DFT results

[PBE] InAu7O4 (C2/m, no. 12), +3% (100) biaxial strain (remark: doubtful): cell length a = 6.845 angstrom, ⟨d_NN⟩ = 2.112 angstrom, minimum first-shell coordination distance d_min of O = 2.065 angstrom, first-shell O bond distance (max.) = 2.115 angstrom
[PBE] NbVP (Pnma): cell length a = 6.443 angstrom, unit-cell edge length b = 3.411 angstrom, cell parameter along the c axis = 7.725 angstrom
[r2SCAN] TiMoRu3Ni3 (P4mm, no. 99): cell length a = 3.728 angstrom, cell parameter along the c axis = 7.415 angstrom, crystal density = 10.04 g/cc, ⟨d_NN⟩ = 2.562 angstrom
[PBE] Au4TiS4 (I-42m, no. 121): cell length a = 5.910 angstrom, cell parameter along the c axis = 11.46 angstrom, crystal density = 7.996 g/cc, ⟨d_NN⟩ = 2.438 angstrom
[PBE] W3FeNi2B (Fd-3m, no. 227): cell length a = 11.18 angstrom
[PBEsol] ScInAl2O6 (R3, no. 146): cell length a = 5.110 angstrom, cell parameter along the c axis = 13.25 angstrom, crystal density = 5.148 g/cc, ⟨d_NN⟩ = 1.925 angstrom
[PBE] Ti3HfCN3 (R3m, no. 160): cell length a = 3.084 angstrom, cell parameter along the c axis = 30.05 angstrom, crystal density = 7.570 g/cc, ⟨d_NN⟩ = 2.162 angstrom
[PBE] Y3TaO7 (Cmmm): cell length a = 7.413 angstrom, unit-cell edge length b = 10.61 angstrom, cell parameter along the c axis = 3.832 angstrom, crystal density = 6.165 g/cc, ⟨d_NN⟩ = 2.105 angstrom
[PBE] Fe6PtGe (P4/mmm, no. 123): cell length a = 3.765 angstrom, cell parameter along the c axis = 7.035 angstrom, crystal density = 10.04 g/cc, ⟨d_NN⟩ = 2.557 angstrom, minimum first-shell coordination distance d_min of Fe = 2.537 angstrom, first-shell Fe bond distance (max.) = 2.662 angstrom
[r2SCAN] thallium lead triiodide (Pm-3m, no. 221): cell length a = 6.285 angstrom, crystal density = 5.301 g/cc, ⟨d_NN⟩ = 3.403 angstrom [experiment: TlPbI3 (Cmcm): density 6.6 g/cm³ (measured density)]
[LDA] Cr2O3 (R-3c): cell length a = 4.710 angstrom, cell parameter along the c axis = 13.83 angstrom, crystal density = 5.697 g/cc, ⟨d_NN⟩ = 1.908 angstrom [experiment: a = 4.94, c = 13.57 Å (corundum), density 5.21 g/cm³ (corundum)]
[PBE+D3(BJ)] AlB3N4 (P-6m2), at 0.5 GPa: cell length a = 2.708 angstrom, crystal density = 2.287 g/cc, ⟨d_NN⟩ = 1.564 angstrom, minimum first-shell coordination distance d_min of Al = 1.564 angstrom, first-shell Al bond distance (max.) = 1.564 angstrom, ΔV/V = -1.700 %
[PBEsol] cubic antiperovskite Na3OCl, +2% (111) biaxial strain: cell length a = 4.523 angstrom, crystal density = 2.163 g/cc, ⟨d_NN⟩ = 2.442 angstrom, minimum first-shell coordination distance d_min of O = 2.261 angstrom, first-shell O bond distance (max.) = 2.261 angstrom, strain perpendicular to the (111) plane = -1.341 % [experiment: unstrained Na3OCl (Pm-3m): a = 4.492 Å (295 K, powder X-ray diffraction)]
[PBEsol] TlAuNAs (R3m), at 3 GPa: cell length a = 3.562 angstrom, cell parameter along the c axis = 21.30 angstrom, crystal density = 10.43 g/cc, ⟨d_NN⟩ = 2.244 angstrom
[PBE] Ti2NbN3 (P-3m1): cell length a = 3.036 angstrom, cell parameter along the c axis = 7.504 angstrom, crystal density = 6.394 g/cc, ⟨d_NN⟩ = 2.137 angstrom, minimum first-shell coordination distance d_min of Nb = 2.201 angstrom, first-shell Nb bond distance (max.) = 2.201 angstrom
[PBE] K4Li2AsP (Amm2, no. 38), +1.5% (001) biaxial strain: cell length a = 6.026 angstrom, unit-cell edge length b = 10.18 angstrom, cell parameter along the c axis = 7.927 angstrom, crystal density = 1.886 g/cc, ⟨d_NN⟩ = 2.917 angstrom, minimum first-shell coordination distance d_min of Li = 2.396 angstrom
[PBE] V6Ni11B4C (C2/m): cell length a = 10.63 angstrom, unit-cell edge length b = 7.521 angstrom, cell parameter along the c axis = 6.515 angstrom, lattice angle β of the conventional cell = 119.7 deg
[PBE] HfZrTi2O8 (Pm): cell length a = 6.266 angstrom, unit-cell edge length b = 3.925 angstrom, cell parameter along the c axis = 9.340 angstrom, crystal density = 3.567 g/cc, ⟨d_NN⟩ = 1.900 angstrom, lattice angle β of the conventional cell = 90.01 deg
[PBEsol] dipalladium silicide (Fm-3m, no. 225): cell length a = 5.660 angstrom, crystal density = 8.826 g/cc, ⟨d_NN⟩ = 2.451 angstrom, minimum first-shell coordination distance d_min of Pd = 2.451 angstrom, first-shell Pd bond distance (max.) = 2.451 angstrom [experiment: Pd2Si (hexagonal, large cell, P-62m): density 9.46 g/cm³]
[PBE] MgCd3Zn2O6 (Cm, no. 8), +1.6% (001) biaxial strain: cell length a = 18.67 angstrom, unit-cell edge length b = 3.497 angstrom, cell parameter along the c axis = 5.322 angstrom, crystal density = 5.624 g/cc, ⟨d_NN⟩ = 2.073 angstrom, minimum first-shell coordination distance d_min of Zn = 1.977 angstrom
[PBEsol] GaAl4Sb5 (Imm2), +0.75% biaxial strain in the (100) plane: cell length a = 4.340 angstrom, unit-cell edge length b = 21.94 angstrom, cell parameter along the c axis = 6.197 angstrom, crystal density = 4.428 g/cc, ⟨d_NN⟩ = 2.670 angstrom, minimum first-shell coordination distance d_min of Ga = 2.661 angstrom
[r²SCAN+D3(BJ)] TaNbSeSTe2 (P3m1, no. 156), P = 8 GPa: cell length a = 3.425 angstrom, cell parameter along the c axis = 24.95 angstrom, crystal density = 8.387 g/cc, ⟨d_NN⟩ = 2.582 angstrom, minimum first-shell coordination distance d_min of S = 2.437 angstrom, first-shell S bond distance (max.) = 2.440 angstrom
[PBEsol] CaSrZr2O6 (P4/mmm, no. 123): cell length a = 4.117 angstrom, cell parameter along the c axis = 8.233 angstrom, crystal density = 4.832 g/cc, ⟨d_NN⟩ = 2.224 angstrom, minimum first-shell coordination distance d_min of O = 2.042 angstrom, first-shell O bond distance (max.) = 2.075 angstrom
[PBEsol] RbNaLi2O2 (Pmn2_1, no. 31), +1.2% uniaxial strain parallel to [001]: cell length a = 3.437 angstrom, unit-cell edge length b = 6.096 angstrom, cell parameter along the c axis = 9.083 angstrom, crystal density = 2.693 g/cc, ⟨d_NN⟩ = 2.101 angstrom, minimum first-shell coordination distance d_min of Na = 2.252 angstrom
[PBE] lead ferrotantalate (P4/mmm, no. 123): cell length a = 3.988 angstrom, cell parameter along the c axis = 8.247 angstrom, crystal density = 9.462 g/cc, ⟨d_NN⟩ = 2.132 angstrom, minimum first-shell coordination distance d_min of O = 1.994 angstrom, first-shell O bond distance (max.) = 2.125 angstrom
[PBEsol] W2MoSi6 (C222, no. 21), +1.5% (001) biaxial strain: cell length a = 4.644 angstrom, unit-cell edge length b = 8.052 angstrom, cell parameter along the c axis = 6.532 angstrom, crystal density = 8.594 g/cc, ⟨d_NN⟩ = 2.549 angstrom, minimum first-shell coordination distance d_min of Si = 2.542 angstrom
[PBE] TaVNb2O10 (P1, no. 1): cell length a = 5.510 angstrom, unit-cell edge length b = 5.511 angstrom, cell parameter along the c axis = 6.646 angstrom, crystal density = 4.964 g/cc, ⟨d_NN⟩ = 1.817 angstrom, minimum first-shell coordination distance d_min of Nb = 1.782 angstrom
[PBE] InGaPSb (P3m1, no. 156), -1.2% (0001) biaxial strain: cell length a = 4.238 angstrom, cell parameter along the c axis = 7.101 angstrom, crystal density = 5.071 g/cc, ⟨d_NN⟩ = 2.505 angstrom, minimum first-shell coordination distance d_min of Sb = 2.637 angstrom, first-shell Sb bond distance (max.) = 2.864 angstrom
[PBEsol] CuFeSeTe (R3m, no. 160): cell length a = 3.542 angstrom, cell parameter along the c axis = 19.35 angstrom, crystal density = 7.721 g/cc, ⟨d_NN⟩ = 2.551 angstrom
[PBE] ordered Ta0.5Nb0.5N (Ama2, no. 40), +0.8% (100) biaxial strain: cell length a = 5.767 angstrom, unit-cell edge length b = 5.958 angstrom, cell parameter along the c axis = 10.32 angstrom, crystal density = 11.31 g/cc, ⟨d_NN⟩ = 2.237 angstrom, minimum first-shell coordination distance d_min of Ta = 2.231 angstrom
[PBE+U] NaNiSi3O8 (P-1): cell length a = 7.311 angstrom, unit-cell edge length b = 7.513 angstrom, cell parameter along the c axis = 7.875 angstrom
[r2SCAN] TiSnTaS6, isolated sheet: cell length a = 6.221 angstrom, ⟨d_NN⟩ = 2.426 angstrom, vertical distance between the top and bottom atoms = 2.814 angstrom